Calculated properties

We ran PBE+D3(BJ) on PbSn (F222) and found that its density of states within about 0.2 eV of the Fermi level is 0.539 states/eV per atom.
When Mg (R-3m) is calculated with DFT-LDA, the density of states within about 0.2 eV of the Fermi level is 0.387 states/eV per atom, the shear modulus (Hill average) is 22.70 GPa, the Young's modulus (Hill average) is 57.79 GPa, the elastic constant C11 is 75.06 GPa, the elastic constant C12 is 31.42 GPa and the elastic constant C13 is 22.87 GPa. In the lab, Mg (P63/mmc) shows a shear modulus of 17.2 GPa (293 K). In the lab, Mg (hcp, P63/mmc) shows a Young's modulus of 45 GPa (298 K).
We ran DFT (PBE) on CuSn$_{4}$ (Ccce) (+3% biaxial strain in (010), no Poisson relaxation) (remark: doubtful) and found that its density of states within about 0.2 eV of the Fermi level is 0.522 states/eV per atom and its energy relative to the unstrained cell is 15.88 meV/atom.
When TiMo$_{2}$CrB$_{4}$ (Amm2) (under biaxial strain of +2% in the (100) plane) is calculated with DFT (PBE), the density of states within about 0.2 eV of the Fermi level is 0.541 states/eV per atom, the spin polarisation near the Fermi level is 11.33 %, the largest spin moment on one atom is 0.601 μB, the energy relative to the unstrained cell is 13.82 meV/atom and the mean in-plane stress, positive in tension is 10.85 GPa.
When MnP-type NiSi (under biaxial strain of +2.4% in the (100) plane) is calculated with r2SCAN meta-GGA, the density of states within about 0.2 eV of the Fermi level is 0.281 states/eV per atom, the energy relative to the unstrained cell is 12.82 meV/atom and the mean in-plane stress, positive in tension is 7.040 GPa.
When NiFe$_{3}$O$_{6}$ (R3) is calculated with PW91, the density of states within about 0.2 eV of the Fermi level is 0.912 states/eV per atom, the spin polarisation near the Fermi level is -35.03 % and the largest spin moment on one atom is 1.352 μB.
When PbHgSSe (Pmm2) is calculated with PW91 (remark: doubtful), the density of states within about 0.2 eV of the Fermi level is 0.096 states/eV per atom.
When YSnGe (Cmcm) is calculated with DFT-LDA, the density of states within about 0.2 eV of the Fermi level is 0.440 states/eV per atom.
When EuH2 (Fm-3m) is calculated with r2SCAN meta-GGA (remark: doubtful), the density of states within about 0.2 eV of the Fermi level is 0.738 states/eV per atom and the spin polarisation near the Fermi level is 90.18 %.
We ran DFT (PBEsol) on Ta$_{2}$Ir (I4/mcm) and found that its density of states within about 0.2 eV of the Fermi level is 0.855 states/eV per atom.
We ran DFT-LDA on WPtS$_{4}$ (P2/m) and found that its density of states within about 0.2 eV of the Fermi level is 0.469 states/eV per atom.
When Cd5SSe2Te2 (Imm2) is calculated with revPBE (remark: doubtful), the density of states within about 0.2 eV of the Fermi level is 0.178 states/eV per atom.
When AgCuAl (Imm2) (under 3 GPa pressure) is calculated with SCAN, the density of states within about 0.2 eV of the Fermi level is 0.211 states/eV per atom and the mean Fermi velocity is 11.45 10⁵ m/s.
We ran LAK on Mo$_{2}$Co$_{2}$NiSi$_{4}$ (P3m1) and found that its density of states within about 0.2 eV of the Fermi level is 0.494 states/eV per atom.
We ran DFT-LDA on Ge$_{2}$Nb$_{3}$C$_{3}$Sn$_{2}$ (R3m) and found that its density of states within about 0.2 eV of the Fermi level is 0.685 states/eV per atom.
We ran DFT-LDA on Ni$_{6}$SbSe$_{2}$ (I4mm) (at the lattice parameters of Ni$_{6}$SbTe$_{2}$) and found that its density of states within about 0.2 eV of the Fermi level is 0.873 states/eV per atom.
When HfNbAlC (P-3m1) (+1.5% uniaxial strain along [0001]) is calculated with r2SCAN meta-GGA, the density of states within about 0.2 eV of the Fermi level is 0.325 states/eV per atom, the energy relative to the unstrained cell is 2.671 meV/atom and the uniaxial stress, positive in tension is 3.671 GPa.
When CoCu (P-6m2) (-2.4% biaxial strain in (11-20), no Poisson relaxation) is calculated with DFT-LDA, the density of states within about 0.2 eV of the Fermi level is 1.197 states/eV per atom, the mean Fermi velocity is 2.752 10⁵ m/s, the spin polarisation near the Fermi level is -62.54 % and the largest spin moment on one atom is 1.337 μB.
When NaLaTa2O6 (P4/mmm) (-2% biaxial strain in the (110) plane) is calculated with DFT (PBE), the density of states within about 0.2 eV of the Fermi level is 0.241 states/eV per atom.
We ran DFT-LDA on Zr5C3Si2 (R-3m) (remark: doubtful: the average over energy may be far from the value at the Fermi level itself, and can even change the other way) and found that its density of states within about 0.2 eV of the Fermi level is 0.284 states/eV per atom.
We ran DFT (PBEsol) on LuReNiAl (F-43m) (under biaxial strain of +2.4% in the (001) plane) and found that its density of states within about 0.2 eV of the Fermi level is 0.820 states/eV per atom, its energy relative to the unstrained cell is 8.956 meV/atom and its mean in-plane stress, positive in tension is 4.049 GPa.
When B2 RuAl (Pm-3m) is calculated with r2SCAN meta-GGA, the density of states within about 0.2 eV of the Fermi level is 0.757 states/eV per atom, the mean Fermi velocity is 5.814 10⁵ m/s, the shear modulus (Hill average) is 117.5 GPa, the Young's modulus (Hill average) is 300.0 GPa, the elastic constant C11 is 348.7 GPa and the elastic constant C12 is 161.2 GPa. In experiments on it, the shear modulus is 106 GPa (polycrystal, experimental column of Table 8) and the Young's modulus is 267 GPa.
When MnZn (Pm-3m) is calculated with r2SCAN meta-GGA, the density of states within about 0.2 eV of the Fermi level is 0.502 states/eV per atom, the mean Fermi velocity is 6.195 10⁵ m/s, the spin polarisation near the Fermi level is -42.41 % and the largest spin moment on one atom is 3.812 μB. In the lab, Mn0.50Zn0.50 (alloy, β1, CsCl type, Pm-3m) shows an ordered moment of 3.4 μB (for Mn, canted, total Mn moment, neutron diffraction).
We ran DFT (PBEsol) on Ba$_{2}$SnPbO$_{6}$ (P4/mmm) (remark: doubtful) and found that its density of states within about 0.2 eV of the Fermi level is 0.046 states/eV per atom.
When TaSiCSn (Pmm2) (under 7.5 GPa pressure) is calculated with DFT (PBE), the density of states within about 0.2 eV of the Fermi level is 0.526 states/eV per atom and the mean Fermi velocity is 3.969 10⁵ m/s.
We ran r2SCAN+rVV10 on EuTe (Fm-3m) (remark: doubtful) and found that its density of states within about 0.2 eV of the Fermi level is 0.479 states/eV per atom and its spin polarisation near the Fermi level is 89.38 %.
We ran DFT-LDA on NbMoS$_{2}$Se$_{2}$ (P-6m2) (under biaxial strain of -1.5% in the (0001) plane) and found that its density of states within about 0.2 eV of the Fermi level is 0.500 states/eV per atom.
We ran DFT (PBE) on PtCoO2 (R-3m) (+2% uniaxial strain along [0001]) (remark: doubtful) and found that its density of states within about 0.2 eV of the Fermi level is 0.205 states/eV per atom.
We ran SCAN on CuZr (R-3m) and found that its density of states within about 0.2 eV of the Fermi level is 1.031 states/eV per atom and its mean Fermi velocity is 4.067 10⁵ m/s.
We ran DFT (PBEsol) on Hg2SeTe (R-3m) and found that its density of states within about 0.2 eV of the Fermi level is 0.567 states/eV per atom and its mean Fermi velocity is 6.747 10⁵ m/s.
When WTiSi$_{2}$ (Pmc2$_{1}$) (+1% uniaxial deformation along [001]) is calculated with rSCAN, the density of states within about 0.2 eV of the Fermi level is 0.676 states/eV per atom.
We ran DFT (PBE) on FeCoNi$_{2}$ (Pmma) and found that its density of states within about 0.2 eV of the Fermi level is 0.688 states/eV per atom, its spin polarisation near the Fermi level is -52.14 % and its largest spin moment on one atom is 2.711 μB.